DFT results

* monoclinic C₁₈H₁₂F₄N₂S₂ (P2₁/c, monoclinic): r2SCAN+rVV10 S 3p PDOS per atom integrated over occupied states 3.7, barycentre of the filled part of the S 3p band referenced to the valence band edge Ev -3.30 eV, F 2p PDOS per atom integrated over occupied states 5.2, barycentre of the filled part of the F 2p band referenced to the valence band edge Ev -6.30 eV
* monoclinic Na₂ZrGeSe₄ (P2/m, monoclinic): hybrid DFT (HSE06) theoretical energy gap 0.7 eV
* hexagonal Sc₄SnC₂As (P6̄m2, hexagonal): DFT (r2SCAN) average Sc Bader charge 1.68 e, average Sn Bader charge -1.04 e, average C Bader charge -2.21 e, average As Bader charge -1.26 e
* triclinic Rh(SO₄)F (P1̄, triclinic): DFT (r2SCAN) elastic constant C45 -13.8 GPa, elastic constant C46 11.3 GPa, elastic constant C56 -13.4 GPa
* orthorhombic HfFeB₃ (Cmcm, orthorhombic): DFT (r2SCAN) largest sphere-integrated spin magnetic moment 2.14 Bohr magnetons
* tetragonal TlBr₂ (I4₁/a, tetragonal): r2SCAN+rVV10 me* 0.83 m0
* tetragonal Sr₄FeSnO₈ (P4/mmm, tetragonal): r2SCAN+U first-neighbor distance r(Fe–O) 1.91 Å, first-neighbor distance r(Sn–O) 1.99 Å, first-neighbor distance r(Sr–O) 2.44 Å
* monoclinic Ag₂BiPuSe₄ (P2/m, monoclinic): DFT (r2SCAN) Pu 5f PDOS per atom integrated over occupied states 5.4, barycentre of the filled part of the Pu 5f band referenced to the valence band edge Ev -0.85 eV, Se 4p PDOS per atom integrated over occupied states 4.6, barycentre of the filled part of the Se 4p band referenced to the valence band edge Ev -3.03 eV
* Tl2InSn2Cl7 (Imm2): r2SCAN+rVV10 electric field gradient Vzz at Sn -13.7 ×10²¹ V/m², Sn-site field-gradient asymmetry parameter 0.26
* triclinic C₇H₁₆F₃NO₃S (P1̄, triclinic): r2SCAN+rVV10 average volume per atom 9 Å3/atom [measured: volume 10.01 Å³/atom (173 K, diffraction)]
* triclinic C₁₀H₂₀O₄ (P1̄, triclinic): r2SCAN+rVV10 first-neighbor distance r(H–O) 0.99 Å, first-neighbor distance r(C–H) 1.09 Å, first-neighbor distance r(C–O) 1.41 Å, first-neighbor distance r(C–C) 1.53 Å
* hexagonal DyCuSn (P6₃mc, hexagonal): DFT (r2SCAN) elastic constant C11 168 GPa, elastic constant C12 62.1 GPa, elastic constant C13 47.0 GPa, elastic constant C33 132 GPa, elastic constant C44 70.9 GPa
* HfNiIrSn (F-43m): DFT (r2SCAN) volume-specific absorption cross-section σ_abs/V of a small sphere in H₂O (400–700 nm) 11 μm²/μm³, volume-specific absorption cross-section σ_abs/V of a small sphere in H₂O (700–1350 nm) 7.1 μm²/μm³
* Al5O3N3 (Pmm2): r2SCAN shifted to the HSE06 gap index of refraction for a-polarized light (589 nm) 1.82, nb(589 nm) 1.81, RI at 589 nm (along c) 1.82
* orthorhombic Y₄AgTe₃ (Cmmm, orthorhombic): r2SCAN+rVV10 reflectance at 450 nm 25 %, reflectance at 550 nm 30 %, reflectance at 633 nm 36 %, reflectance at 650 nm 37 %
* La2YGaO (P4/mmm): DFT (r2SCAN) average volume per atom 24 Å3/atom
* monoclinic Cu₃Sc₂(SeO₃)₆ (P2₁/c, monoclinic): DFT (r2SCAN) electron effective mass at 3° from c* 18 m0
* BaMg5Pd2 (Immm): DFT (r2SCAN) reflectance at 450 nm 65 %, reflectance at 550 nm 75 %, reflectance at 633 nm 78 %, reflectance at 650 nm 79 %
* orthorhombic TaOF₃ (Cmcm, orthorhombic): r2SCAN+rVV10 elastic constant C44 185 GPa, elastic constant C55 29.3 GPa, elastic constant C66 23.9 GPa
* cubic Sr₃Pd₄Ga₄ (I4̄3m, cubic): DFT (r2SCAN) average volume per atom 22 Å3/atom
* orthorhombic Cu₅Al₂ (Cccm, orthorhombic): DFT (r2SCAN) volume-specific absorption cross-section σ_abs/V of a small sphere in H₂O (400–700 nm) 26 μm²/μm³, volume-specific absorption cross-section σ_abs/V of a small sphere in H₂O (700–1350 nm) 1.9 μm²/μm³
* monoclinic Sr₄PBr₅ (C2/m, monoclinic): r2SCAN+rVV10 density-of-states mass of conduction electrons 0.87 m0, effective density of states in the conduction band at room temperature 2e+19 cm^-3, energy offset of the second conduction band from the first 0.47 eV, hole effective mass mp* 1.3 m0, DOS effective mass m*_DOS (holes) 2.4 m0, effective DOS Nv (T = 300 K) 9.6e+19 cm^-3
* Sr2Zn3In4Sn (P-4m2): DFT (r2SCAN) formation energy from the elements -0.4 eV per atom
* monoclinic NaPuGe₂Br₈ (P2/m, monoclinic): r2SCAN+rVV10 me* 20.00 m0